DFT results

PBEsol+D3(BJ) gives Mg$_2$Sn$_2$PAs$_3$ in Pm a theoretical electronic band gap of 0.00 eV.

hybrid DFT (HSE06) predicts that Nb$_8$Co$_4$SnSb$_3$ in Cm ((100) plane strained biaxially by -3.6%, remaining dimensions unchanged) has a theoretical electronic band gap of 0.00 eV.

vdW-DF3-opt2 predicts that Cd$_3$Zn$_3$S$_2$Se$_4$ in Cm has a theoretical electronic band gap of 0.77 eV.

DFT (PBEsol) predicts that GeSi$_{13}$ in Cm has a theoretical electronic band gap of 0.45 eV.

hybrid DFT (HSE06) predicts that HfTi$_3$C$_3$Si in R3m has a theoretical electronic band gap of 0.00 eV.

optPBE-vdW gives TaTi4W5 in P4/mmm a theoretical electronic band gap of 0.00 eV.

DFT (PBEsol) predicts that W$_2$Co$_3$Cu in R-3m has a theoretical electronic band gap of 0.00 eV.

hybrid DFT (HSE06) predicts that Hf$_2$Ni$_3$Si$_4$ in P-3m1 has a theoretical electronic band gap of 0.00 eV.

HSE06+D3 predicts that CuGaP$_2$Se$_6$ in P-31c has a theoretical electronic band gap of 1.29 eV.

rSCAN gives Sc$_2$Ti$_2$O$_7$ in Fd-3m a theoretical electronic band gap of 2.87 eV.

hybrid DFT (HSE06) predicts that IrPt in Pm-3m has a theoretical electronic band gap of 0.00 eV.

r²SCAN+SOC predicts that Ru7In3 in C2/m has a theoretical electronic band gap of 0.00 eV.

AM05 gives TiGa$_2$ in Cmmm (under uniaxial strain of -1.2% in the [010] direction) a theoretical electronic band gap of 0.00 eV.

DFT (PBEsol) predicts that AgAlIBr$_3$ in P1 has a theoretical electronic band gap of 2.92 eV.

DD-RSH-CAM gives α-cristobalite germanium oxide (under uniaxial strain of -2% in the [100] direction) a theoretical electronic band gap of 8.25 eV. In experiments on unstrained GeO2 (rutile, P42/mnm), the band gap is 4.6 eV (single crystal, spectroscopic ellipsometry).

rev-vdW-DF2 gives B$_2$S$_2$O$_9$ in C2 ((001) plane strained biaxially by +1.5%, remaining dimensions unchanged) a theoretical electronic band gap of 6.53 eV.

ωB97X gives Ba$_4$PBiS in I4mm a theoretical electronic band gap of 4.77 eV.

PBE0 predicts that Cu$_2$ZnSiTe$_4$ in Ama2 has a theoretical electronic band gap of 1.73 eV. Measurements on Cu2ZnSiTe4 (stannite, I-42m) find a band gap of 1.47 eV (300 K, direct).

HSEsol predicts that Fe$_3$PtNi$_2$ in Pmma has a theoretical electronic band gap of 0.00 eV.

hybrid DFT (HSE06) gives Mn2Ge in P63/mmc (no spin) a theoretical electronic band gap of 0.00 eV.

hybrid DFT (HSE06) predicts that rock salt indium(III) nitride in Fm-3m (under 1 GPa) has a theoretical electronic band gap of 1.14 eV. As measured, InN (P63mc) at ambient pressure has a band gap of 0.7 eV (approximate).

hybrid DFT (HSE06) gives chalcopyrite cadmium germanium diphosphide (+2.4% (110) biaxial strain) a theoretical electronic band gap of 1.50 eV. Experiment gives unstrained CdGeP2 (I-42d) a band gap of 1.8 eV.

hybrid DFT (HSE06) predicts that Lu$_6$TeO$_{12}$ in R-3 has a theoretical electronic band gap of 4.62 eV.

DFT (PBEsol) predicts that LaSeF (lanthanum fluoroselenide) in P6$_3$/mmc ((0001) plane strained biaxially by +2%, remaining dimensions unchanged) has a theoretical electronic band gap of 1.58 eV. Experimentally, unstrained LaSeF (P63/mmc) has a band gap of 2.81 eV (powder, diffuse reflectance).